Calculated properties

Al2BaO4 [Ama2] by r²SCAN => calculated band gap 4.54 eV [measured: Al2BaO4 (P63): optical gap = 6.5 eV (roughly, at 10 K, by ultraviolet excitation spectroscopy, on a powder)]
CuPd3Zr2 [P4mm] by r²SCAN => phonon cutoff energy 30 meV
PrNiGe3 [Cmmm] by r²SCAN => unscreened plasma energy ħω_pl 3.9 eV, rms Fermi velocity 0.66 ×10⁶ m/s, total density of states at EF (spin up + spin down) 0.26 per eV per atom, λep 0.43, transport electron-phonon coupling constant 0.45, phonon energy at which the cumulative transport electron-phonon coupling reaches half its total 12 meV
FeB2F8 [C2/m] by r2SCAN+U+rVV10 => closest B–F contact distance 1.35 angstrom, closest Fe–F contact distance 2.02 angstrom
Al2Mg2BaN4 [Cm] by r²SCAN => frequency of the most intense Raman mode 389 cm^-1, percentage share of the strongest Raman line in the spectrum's area 13, scattering efficiency per unit path length and solid angle of the strongest Raman peak 62 ×10⁻⁹ per cm per sr, summed Raman efficiency ΣS_i (all peaks) 460 ×10⁻⁹ per cm per sr, orientationally averaged clamped-ion permittivity 5.18
Ga4As3P [P-43m], positive charge carriers (holes) by HSE06 + spin-orbit coupling => maximum PF/τ at 300 K 8.6 ×10¹⁰ W/(m K² s), maximum PF/τ at 600 K 31 ×10¹⁰ W/(m K² s), maximum PF/τ at 900 K 62 ×10¹⁰ W/(m K² s)
Be13Sr [Fm-3c] by r²SCAN => unscreened plasma energy ħω_pl 2.9 eV, rms Fermi velocity 0.57 ×10⁶ m/s, total density of states at EF (spin up + spin down) 0.10 per eV per atom, λep 0.18, transport electron-phonon coupling constant 0.19, phonon energy at which the cumulative transport electron-phonon coupling reaches half its total 58 meV
MoCrSe4 [P-6m2], temperature: 600 K by r2SCAN+rVV10 => frequency below which phonons contribute 50% of κL in 100 nm grains 76 cm^-1, frequency below which phonons contribute 90% of κL in 100 nm grains 127 cm^-1
FeAg2GeSe4 [Pmn21], temperature: 300 K by r²SCAN => upper cut-off frequency enclosing 50% of the integrated spectral thermal conductivity κ(ω) 22 cm^-1, upper cut-off frequency enclosing 90% of the integrated spectral thermal conductivity κ(ω) 78 cm^-1
In4Te3 [Pnnm], electrons in the conduction band by HSE06 + spin-orbit coupling => maximum PF/τ at 300 K 10 ×10¹⁰ W/(m K² s), maximum PF/τ at 600 K 31 ×10¹⁰ W/(m K² s), maximum PF/τ at 900 K 50 ×10¹⁰ W/(m K² s)
SnSr4S5 [I4] by HSE => ε∞ 5.27, refraction index 2.30, refractive index anisotropy (Δn) 0.067, reflectance in the transparent region below the gap 0.155, electronic part of the polarisability (αel) 37.8 Å³ per formula unit
Ta2Cu3Tl3S8 [C2] by r2SCAN and r2SCAN+rVV10 => ε∞ 6.42, ionic part of the relative permittivity 9.91, refraction index 2.53, refractive index anisotropy (Δn) 0.157, reflectance in the transparent region below the gap 0.188, electronic part of the polarisability (αel) 58.6 Å³ per formula unit